Simulation summary

Crystal  Symmetry  System  Method  net magnetization [Bohr magnetons per atom]  observed
ReCl6  R-3, No. 148  ε_[0001] = -3%, uniaxial  DFT (LDA)  0.00  -
Mn3B2HfO8  Pmc2_1, No. 26  -  DFT (r2SCAN)  0.36  -
Hf2VTiN4  Cmmm, No. 65  -  DFT (LDA)  0.10  -
VHfS2Se2  P-3m1, No. 164  -  WC  0.19  -
HfNiSn  F-43m  on the lattice of HfPdSn  DFT-PBE  0.00  -
L10 NiFe  -  -  WC  1.57  NiFe (alloy, Fm-3m): saturation moment per atom 1.64 μB (magnetic induction)
PbMnI4  R-3m, No. 166  +1% (0001) biaxial strain  r2SCAN+rVV10  0.83  -
Nb2MoVO8  Pm  +2% uniaxial strain along [100]  BLYP  0.15  -